Simulation summary

Crystal  Space group  System  Theory  Volume [Å³ per atom]  experiment
LiAlO2  R-3m  -  rigid-ion Morse (force field)  9.9  LiAlO2 (P41212): volume = 10.43 Å³/atom (345 K, diffraction)
zirconium silicate (ZrSiO₄)  P3̄m1  -  SevenNet-0 (machine-learned potential)  23.0  ZrSiO4 (I41/amd): volume = 10.93 Å³/atom (diffraction)
ScInN₂  R3̄m  at 4 gigapascals  DFT-PBE  12.0  -
palladium monosilicide (PdSi)  P2₁3  -  DFT-PBE  14.5  PdSi (Pnma): volume = 14.51 Å³/atom (diffraction)
In₂GaAlS₆  P6̄m2  at 2 gigapascals  PET-OMat-S+D3(BJ) (machine-learned potential)  20.3  -
SnSiO₄  C2  at 3 gigapascals  DFT-PBE  16.3  -
LaBiAl₂O₆  R32  +3% (0001) biaxial strain  MACE-MPA-0 (machine-learned potential)  11.7  -
La2TaSbO8  Cm  -  DFT-PBEsol  13.5  -